crystal	symmetry	case	functional	calculated band-gap energy [eV]	experiment
Cs4SSe	R-3m	-	WC	1.87	-
La2CrO6	C2/c	(001) surface, 4.0 Å film	GW (G0W0 from PBEsol)	6.03	bulk La2CrO6 (C2/c): band gap = 2.39 eV (powder, diffuse reflectance absorption edge)